Computed values

PBE predicts that defect chalcopyrite HgIn2Se4 (-1.5% (001) biaxial strain) has a calculated Eg^dir of 0.589 eV. In experiments on unstrained HgIn2Se4 (I-4), the band gap is 1.45 eV.
optB88-vdW predicts that AsGaSe2Te (Cm) (remark: doubtful: the gap is so narrow that the bands may be crossed or inverted) has a calculated Eg^dir of 0.174 eV.
GW (G₀W₀@PBEsol) gives monoclinic scandium indium aluminum nitride Sc2InAlN4 (#8) a calculated Eg^dir of 2.671 eV.
GW (G₀W₀@PBE) predicts that tetragonal tin oxide SnO2 (#137) has a calculated Eg^dir of 2.161 eV. In experiments on SnO2 (P42/mnm), the band gap is 3.7 eV (n-type).
HSE06 predicts that MgTiO3 (R3m) has a calculated Eg^dir of 4.653 eV. As measured, MgTiO3 (geikielite, R-3) has a band gap of 3.7 eV.
HSE06 predicts that monoclinic Si2GeO6 (#5) (-3% (001) biaxial strain) has a calculated Eg^dir of 6.699 eV.
PBE predicts that an atomically thin sheet of ordered HfS0.5Se1.5 has a calculated Eg^dir of 0.582 eV.
PBE predicts that β-NaFeO2-type ZnGeN2 (+3% (001) biaxial strain) has a calculated Eg^dir of 1.611 eV. Experimentally, unstrained ZnGeN2 (Pna21) has a band gap of 3.2 eV (powder, diffuse reflectance at room temperature).
HSE06@PBE gives orthorhombic tin oxide SnO (#31) (shear strain of +2.25% between the [001] and [100] directions) a calculated Eg^dir of 2.555 eV. Measurements on unstrained SnO (P4/nmm) find a smallest direct gap of 2.5 eV.
PBE+D3(BJ) gives CuAu-ordered Ga2AsP (P-4m2) (-3% biaxial strain in the (001) plane) a calculated Eg^dir of 1.064 eV. As measured, GaP0.5As0.5 (alloy, F-43m) has a smallest direct gap of 2.04 eV (polycrystal, 1e+17 carriers per cm³, 300 K, electroreflectance).
HSE06 gives monoclinic tantalum vanadium oxide TaVO5 (#10) (at 20 GPa) a calculated Eg^dir of 2.342 eV.
GW (G₀W₀@PBE) predicts that rhombohedral scandium bismuth gallium oxide ScBiGa2O6 (#146) has a calculated Eg^dir of 4.306 eV.